Computed values

formula; symmetry; system; functional; remark; result; measured
Y6ScAlN8; R-3m, #166; -; PET-OMAD-S (machine-learned potential); -; "second-order elastic constant C44 117.8 GPa; Voigt-Reuss-Hill Poisson ratio ν_VRH 0.241; speed of sound (longitudinal, polycrystalline) 7.502 km/s; polycrystalline transverse sound velocity 4.382 km/s; θ_D from the mean sound velocity 613.3 K"; -
VSiC2; P3m1, #156; -; PBEsol; -; "density of states within about 0.4 eV of the Fermi energy 0.433 states/eV per atom; DOS spin polarization near E_F 14.59 %; maximum site-projected spin moment 0.506 μB"; -
tetragonal germanium dioxide; -; -; r2SCAN; -; softest optical mode frequency at q = 0 (negative if unstable) 166.1 cm^-1; -
rutile-type cobalt(II) fluoride; -; -; PBEsol; doubtful: the gap is so narrow that the bands may be crossed or inverted; computed E_g^dir 0.180 eV; -
Al4PAs2Sb; Pmm2, #25; -; PBEsol; -; softest optical mode frequency at q = 0 (negative if unstable) 62.08 cm^-1; -
Ba2PSbO6; Fm-3m; -; PBE; -; average volume per atom 14 Å³/atom; -
CoPtSi2; P21, #4; biaxial ε_∥ = -3%, (001) plane; PBE; -; average volume per atom 13 Å³/atom; -
GaP; R-3m; -1.5% biaxial strain in the (0001) plane; GW (G₀W₀@PBE); -; computed band gap E_g 1.1 eV; unstrained GaP (zinc blende, F-43m): band gap 2.26 eV (indirect)
Co2GaAl; P4/mmm; -; PBEsol; -; average volume per atom 11 Å³/atom; -
WMo3N4; P3m1, #156; P3m1 configuration, 6% heteroatomic pairs; PET-OMat-S (machine-learned potential); -; average volume per atom 10 Å³/atom; -
stishovite (silica); P42/mnm, #136; at a pressure of 5 GPa; rigid-ion Morse (force field); -; average volume per atom 8 Å³/atom; SiO2 (P42/mnm) at ambient pressure: volume 7.77 Å³/atom (300 K, diffraction)
TiSiC2; P63mc, #186; biaxial ε_∥ = +1.5%, (0001) plane; PET-OMAD-S (machine-learned potential); -; "E_strained − E_unstrained 5.051 meV per atom; mean in-plane stress σ_∥ (positive = tensile) 4.434 GPa"; -